Computed values

TASK run on BaSrAl₂Ga₂O₈ (P3̄) finished: calculated E_g^dir = 5.917 eV
r2SCAN+rVV10 run on WMo₂STe₂Se₃ (Cm) finished: E_f = -0.60 eV per atom
r2SCAN+rVV10 run on NiInSn (Ima2) finished: average volume per atom = 18.2 Å³ per atom
MACE-MPA-0 (machine-learned potential) run on RuNiCuAl₃ (Amm2) (remark: without LO-TO splitting) finished: highest optical phonon frequency at Γ = 351 cm^-1
PET-OMat-S (machine-learned potential) run on chalcopyrite AgAlSe₂, under uniaxial strain of +1% in the [001] direction finished: average volume per atom = 25.3 Å³ per atom; vs measured: unstrained AgAlSe2 (I-42d): volume 23.83 Å³/atom (diffraction)
r²SCAN run on ZnTe (P6422), +1.2% biaxial strain in the (11-20) plane finished: min. optical phonon freq. at Γ (imag. as negative) = 52.13 cm^-1
r²SCAN run on RbBa₂O₆At (R3̄) finished: electron effective mass m* = 0.76 mₑ
GGA-PBEsol run on Cd₂ZrO₄ (Pbam) finished: G_Hill = 43.32 GPa, Hill-averaged Young's modulus = 116.1 GPa, Poisson's ratio (Voigt–Reuss–Hill average) = 0.340, polycrystalline P-wave velocity = 5.063 km/s, isotropic aggregate V_S = 2.493 km/s
GGA-PBEsol run on K₃AlGa₂Sb₃H₃ (Cm) finished: G_Hill = 16.29 GPa, Hill-averaged Young's modulus = 40.79 GPa, maximum phonon frequency at Γ (simulation cell) = 1540 cm^-1, excess enthalpy over a mechanical mixture of R3m KAlSbH and R3m KGaSbH = 1.489 meV per atom, Poisson's ratio (Voigt–Reuss–Hill average) = 0.252, polycrystalline P-wave velocity = 3.702 km/s
optB88-vdW run on FePt₃B₂ (Fmm2) finished: total magnetic moment per atom = 0.44 Bohr magnetons per atom
DFT-LDA run on Ta₃Tl (P4/mmm), under 4.5 GPa pressure (remark: without LO-TO splitting) finished: highest optical phonon frequency at Γ = 192 cm^-1
vdW-DF-cx run on HfGeO4 (C2221) (remark: doubtful) finished: directional harmonic mean hole mass ⟨1/m_h*⟩⁻¹ = 2.671 mₑ
r²SCAN run on ZnO2 (Pa-3), -0.5% biaxial strain in the (110) plane finished: total energy per atom referenced to zero strain = 0.414 meV per atom, mean in-plane stress σ_∥ (positive = tensile) = -1.380 GPa
r2SCAN+SOC run on SrMgAl (P4/nmm) finished: average volume per atom = 29.5 Å³ per atom
HSE run on Ta₃Mo (Immm) finished: min. optical phonon freq. at Γ (imag. as negative) = 133.7 cm^-1
r²SCAN run on MgSiO3 post-perovskite (Cmcm), -1% uniaxial strain along [010] finished: a-axis lattice constant = 2.686 Å, lattice parameter b = 9.002 Å, cell length c = 6.671 Å, mass per unit volume = 4.135 g/cm³, nearest-neighbor distance averaged over all atoms = 1.841 Å, minimum first-shell distance around Si = 1.792 Å; vs measured: unstrained MgSiO3 (phase not stated): density 3.19 g/cm³ (monoclinic)
GFN1-xTB (tight binding) run on GeSi6C (R3m) finished: mean density of states in a window of roughly ±0.2 eV centred on E_F = 0.095 states/eV per atom
GGA-PBEsol run on Ag₂SnSeTe₂ (Cmc2₁) (remark: without LO-TO splitting) finished: highest optical phonon frequency at Γ = 193 cm^-1
HISS run on NbNiB₄ (Cmmm) finished: calculated band gap E_g = 0.00 eV
WC run on FeB-type TiSi, (100) in-plane biaxial strain of +0.8% finished: mean density of states in a window of roughly ±0.2 eV centred on E_F = 0.312 states/eV per atom
OFR2 run on BaY₂Se₃ (P3̄m1) finished: average volume per atom = 26.3 Å³ per atom
r²SCAN run on rutile-type IrO₂ finished: average volume per atom = 10.6 Å³ per atom; vs measured: volume 10.68 Å³/atom (diffraction)
MACE-MPA-0 (machine-learned potential) run on Ge₄PbC₃ (P3m1) finished: G_Hill = 24.75 GPa, Hill-averaged Young's modulus = 65.68 GPa, elastic tensor component C11 = 91.74 GPa, elastic tensor component C12 = 37.55 GPa, elastic tensor component C13 = 46.32 GPa, elastic tensor component C33 = 138.2 GPa
HSE06+BSE run on K₂TlCl₃ (Immm), (100) in-plane biaxial strain of +1% (remark: doubtful: the k-points may have missed a band edge, or a crossing of bands) finished: binding energy E_b of the lowest-energy direct exciton = 1.232 eV, lowest dipole-allowed exciton energy = 3.708 eV, refractive index at 589 nm including excitonic effects = 1.989
GGA-PBEsol run on MgCrO4 (Cmcm) finished: B_0 = 67 GPa
vdW-DF3-opt2 run on MoRu₂ (P6̄m2) finished: average volume per atom = 14.2 Å³ per atom
DFT-LDA run on Si4Ge3C (Cm) finished: calculated band gap E_g = 0.00 eV
r²SCAN run on RuPdAl₂ (P4/mmm) finished: average volume per atom = 13.5 Å³ per atom
MACE-MPA-0 (machine-learned potential) run on Ni₃Cu₂Ge (Cmmm) (remark: without LO-TO splitting) finished: highest optical phonon frequency at Γ = 243 cm^-1
PET-OMAD-S (machine-learned potential) run on Al₃Ge (Pm3̄m) (remark: without LO-TO splitting) finished: highest optical phonon frequency at Γ = 271 cm^-1
r²SCAN run on Ru₇Al (Fmm2) finished: mean density of states in a window of roughly ±0.2 eV centred on E_F = 0.908 states/eV per atom
BEEF-vdW run on CaIn3Zn (I4mm) finished: mean density of states in a window of roughly ±0.2 eV centred on E_F = 0.274 states/eV per atom